DFT results

crystal, space group, system, experimental value, method, remark, result
Cs1 In1 S2, "R-3m, rhombohedral", -, -, HSE06, -, calculated lowest direct band-gap energy E_dir 3.005 eV; hole effective mass m_h* harmonically averaged over directions 0.700 mₑ
Ag1 O2 Sc1, "P3m1, trigonal", -, -, DD-RSH-CAM+SOC, -, calculated lowest direct band-gap energy E_dir 4.223 eV
C48H26N20, P-1, at 1.5 GPa, -, MS-PBEl, doubtful: the gap is so narrow that the bands may be crossed or inverted, calculated lowest direct band-gap energy E_dir 0.146 eV
Bi2 O1 S2, "P4/nmm, tetragonal", -0.75% isotropic strain within the (001) plane, "Bi2 O1 S2 (P4/nmm): optical gap = 0.99 eV (from a Tauc plot that assumes a direct transition, at an unstated temperature, by diffuse reflectance, on a powder)", DD-PBE0, -, calculated lowest direct band-gap energy E_dir 1.193 eV
C₁₈H₁₂Br₄, "P-1, triclinic", -, -, r²SCAN+D4, -, calculated lowest direct band-gap energy E_dir 1.468 eV
ordered Mg₀.₂₅Zn₀.₇₅Se₀.₅Te₀.₅, "Pmm2, orthorhombic", -, -, r²SCANh, -, calculated lowest direct band-gap energy E_dir 2.293 eV
Ba1 O5 Sr1 Y2, "P-1, triclinic", -, -, HSEsol, -, calculated lowest direct band-gap energy E_dir 4.638 eV
C1 Ge4 Si7, "P3m1, trigonal", -0.75% isotropic strain within the (0001) plane, -, HISS, -, "calculated lowest direct band-gap energy E_dir 0.266 eV; energy difference ΔE with respect to the unstrained lattice 1.576 meV per atom; average in-plane normal stress (+ tensile, − compressive) -1.800 GPa"
H1 S1 Y1, "P-6m2, hexagonal", -, -, v2-sregTM, -, calculated lowest direct band-gap energy E_dir 2.406 eV
Cs1 H1 I2, "I4/mcm, tetragonal", -, -, r²SCAN+SOC, -, calculated lowest direct band-gap energy E_dir 3.999 eV
Hg2ZnSTe2, I-4m2, -, -, HSE06, -, calculated lowest direct band-gap energy E_dir 0.629 eV
Al6 S1 Se5, "P3m1, trigonal", -, -, HLE17, -, calculated lowest direct band-gap energy E_dir 2.947 eV
Cd3Hg2Se5, Imm2, -, -, HSE06, -, calculated lowest direct band-gap energy E_dir 0.740 eV
Al2 In1 P1 Sb2, "Cm, monoclinic", -, -, HSE06, -, calculated lowest direct band-gap energy E_dir 1.209 eV
N-Nb₂O₅, -, -, "Nb2O5 (orthorhombic T-phase, Pbam): band gap = 3.42 eV (powder, UV-vis spectroscopy)", optB86b-vdW, -, calculated lowest direct band-gap energy E_dir 2.237 eV
ordered W₀.₅Mo₀.₅S₀.₅Te₁.₂₅Se₀.₂₅, "Cm, monoclinic", +3% isotropic strain within the (001) plane, -, LDA, -, calculated lowest direct band-gap energy E_dir 0.993 eV
C2H12Tl2N2, P21/c, -, -, PBEsol+D3(BJ), -, calculated lowest direct band-gap energy E_dir 3.556 eV
wolframite-type GaTaO₄, "P2/c, monoclinic", -, -, vdW-DF3-opt2, -, calculated lowest direct band-gap energy E_dir 3.720 eV
ordered Cd₀.₂₅Hg₀.₇₅S₀.₆₂₅Se₀.₃₇₅, "P3m1, trigonal", in the unit cell of Mg₂Hg₆S₅Se₃, -, HSE06, -, calculated lowest direct band-gap energy E_dir 0.332 eV
NaLaTi2O6, P4/mmm, at 2.5 GPa, -, PBEsol, -, calculated lowest direct band-gap energy E_dir 2.176 eV
4H-GeC, -, uniaxially strained by -4.5% along [0001], -, RS-DDH, -, calculated lowest direct band-gap energy E_dir 3.484 eV
Ag1 Bi1 S2, "R3m, rhombohedral", -, -, MN15, doubtful: it relaxed to a cell whose proportions differ from the given one's by over 8%, calculated lowest direct band-gap energy E_dir 3.984 eV
ordered BaCaZnAs₀.₅P₀.₅Bi, "Cm, monoclinic", under 6 GPa, -, HSE06, -, calculated lowest direct band-gap energy E_dir 0.876 eV
CO2, P42/mnm, at 1 GPa, -, mTASK, -, calculated lowest direct band-gap energy E_dir 9.946 eV
C1 N2 Zn1, "R-3m, rhombohedral", -, -, PBEsol, -, calculated lowest direct band-gap energy E_dir 3.283 eV
YIn5AlN7, R3m, +1% biaxial strain in the (0001) plane, -, r²SCAN, -, calculated lowest direct band-gap energy E_dir 1.111 eV
C₂H₆Br₅SeTa, "Cmc2₁, orthorhombic", -, -, RS-DDH, -, calculated lowest direct band-gap energy E_dir 3.826 eV
YVO4, I41/amd, -, "band gap = 3.7 eV (phosphor host, Eu activated)", r²SCAN, -, calculated lowest direct band-gap energy E_dir 3.300 eV
C₅₀H₅₆F₄N₄O₂, "P-1, triclinic", -, -, LDA, -, calculated lowest direct band-gap energy E_dir 0.391 eV
Al2 Te3, "Imm2, orthorhombic", in the unit cell of Ga₂Te₃, "unstrained Al2 Te3 (wurtzite, P63mc): optical gap = 2.2 eV (300 K)", PBEsol+D3, -, calculated lowest direct band-gap energy E_dir 0.674 eV
ordered Al₀.₇₅Ga₀.₂₅PS₃Se, "P1, triclinic", +1% isotropic strain within the (001) plane, -, HSE06, -, calculated lowest direct band-gap energy E_dir 3.309 eV
Cd4SnTe5, Imm2, -, -, r²SCAN, -, calculated lowest direct band-gap energy E_dir 1.522 eV